AgAuS (space group Cmcm)
functional: PBEsol
incompressibility: 39 GPa

orthorhombic PtSi (space group Pnma)
functional: PBE
incompressibility: 175 GPa

face-centered cubic palladium
functional: r2SCAN
incompressibility: 186 GPa
measured: bulk modulus 195 GPa (fcc, 0 K)

ilmenite-type zinc metasilicate
functional: PBEsol
incompressibility: 204 GPa
measured: bulk modulus 216 GPa (ilmenite, static compression XRD)

NaGe2 (space group P-3m1)
functional: PET-OMAD-S (machine-learned potential)
incompressibility: 32 GPa

rock-salt VN (space group Fm-3m)
functional: LDA
incompressibility: 365 GPa
measured: VN (Fm-3m): bulk modulus 268 GPa (single crystal, film, Voigt-Reuss-Hill average of measured single-crystal elastic constants)

zirconia (space group P42/nmc)
functional: PBE
incompressibility: 166 GPa
measured: ZrO2 (ZrO2 type, 7-coordinated, P21/c): bulk modulus 210 GPa

cubic perovskite PbMoO3 (space group Pm-3m), on the lattice of BaMoO3
functional: PBE
incompressibility: 158 GPa